Pb2ZrTiO6 (Pmm2), neutral O interstitial, 30-atom cell by DFT-PBEsol => largest host-atom relaxation distance 0.678 angstrom
MgZnO2 (R3m), neutral O vacancy defect (next to 3 Mg and 1 Zn), 28-atom cell by DFT-PBE => average outward relaxation of the first-neighbor shell around the defect -0.047 angstrom, largest host-atom relaxation distance 0.291 angstrom
RuCuAl4 (I422), (100) slab, 8.9 Å film by DFT-PBEsol => surface energy σ 1.84 J/m2
zinc-blende BeTe, (110) slab, 6.0 Å film by DFT-HSE06 => computed VBM–CBM gap 1.84 eV; vs experimental value: bulk BeTe (zinc blende, F-43m): band gap 2.8 eV (300 K, indirect, optical reflection)
In5AlP6 (P-4m2), substitutional Te on the P site (site 2 of 3), 1 in 12 by SevenNet-0 (machine-learned potential) => ΔE_sub 0.25 eV
wurtzite AlP, (11-20) slab, 11.6 Å film by rSCAN => computed VBM–CBM gap 2.14 eV; vs experimental value: bulk AlP (phase not stated): band gap 2.45 eV (approximate)
Ge5SiP6, two-dimensional crystal by DFT-PBE => computed VBM–CBM gap 1.92 eV
SnSi7Ge8 (P1), neutral Si vacancy (site 5 of 7), 32-atom cell, from the pure elements by DFT-PBE (remark: doubtful) => defect formation enthalpy ΔH_f 2.49 eV
W6C5 (C2/m), (110) slab, 8.7 Å film by r2SCAN+rVV10 => density of states within about 0.2 eV of the Fermi energy 0.327 states/eV per atom
Hf3Fe3Pb2Ge (P-6) by MS2 (remark: doubtful: it includes the strain energy of another functional's geometry) => energy of mixing ΔE_mix (reference states: HfFeGe and HfFePb, both in space group P-62m) -47.29 meV atom⁻¹
CsCrAsPTe7 (P1) by PW91 (remark: doubtful: the gap is so narrow that the bands may be inverted) => directional harmonic mean hole mass ⟨1/m_h*⟩⁻¹ 0.720 m_e
LaY2AlO6 (Cmc21) by DFT-PBEsol => cell volume per atom 13.6 Å³ per atom
chalcopyrite ZnGeP2, (110) slab, 3.8 Å film by DFT-PBE => electron affinity (EA) 4.35 eV; vs experimental value: ZnGeP2 (I-42d): electron affinity 3.58 eV
α-GeS, two-dimensional crystal, 1 layer by DFT (LDA) => electron affinity (EA) 3.66 eV; vs experimental value: GeS (Pnma): electron affinity 4.11 eV (photoemission ionisation energy minus band gap)
VPtNi (Imm2), (010) surface, 5.5 Å film by r2SCAN+SOC => work function 4.53 eV
ZrPt2Se3Te3 (Cm), two-dimensional crystal, 1 layer by r2SCAN+D3(BJ) (remark: doubtful) => E_vac − E_VBM 4.70 eV
Hg2STe (P63mc), neutral S interstitial, 32-atom cell, from the pure elements by DFT-r2SCAN => defect formation enthalpy ΔH_f 2.06 eV
MnCoNi2 (F-43m), (110) surface, 4.0 Å film by DFT-PBEsol => magnetization M 1.74 Bohr magnetons per atom
TaMoN (P4/nmm), substitutional W on the Ta site, 12.5% W by DFT-PBE => lattice parameter along the a axis 3.086 angstrom, lattice constant c 7.822 angstrom, average distance from the dopant site to its 5 nearest neighbors 2.209 angstrom, ΔV/V (per-atom volumes) -0.423 %
In3AlGa2S6, two-dimensional crystal by DFT-PBEsol => heat of formation -0.60 eV atom⁻¹
WGeSi (I4mm), neutral Ge antisite on the W site, 27-atom cell by MS2 (remark: doubtful: the average over energy may be far from the value at the Fermi level itself, and can even change the other way) => density of states within about 0.4 eV of the Fermi energy 0.240 states/eV per atom
Zn5S4Te (I-4m2), (100) slab, 6.0 Å film by SevenNet-l3i5 (machine-learned potential) => surface energy σ 0.37 J/m2
PtAgCuIn (Pmmm), substitutional Zn on the Pt site, 12.5% Zn by DFT-r2SCAN => lattice parameter along the a axis 3.947 angstrom, b lattice parameter 3.927 angstrom, lattice constant c 4.173 angstrom, average distance from the dopant site to its 12 nearest neighbors 2.842 angstrom, ΔV/V (per-atom volumes) 0.253 %
ZnI2O6 (P21), Si substituting for I (site 1 of 2), 25% Si by r2SCAN+D3(BJ) => computed largest energy gap near the Fermi level 3.048 eV, computed energy of the lowest unoccupied state relative to the highest occupied state 0.000 eV; vs experimental value: undoped ZnI2O6 (P21): band gap 3.9 eV (powder, optical absorption edge)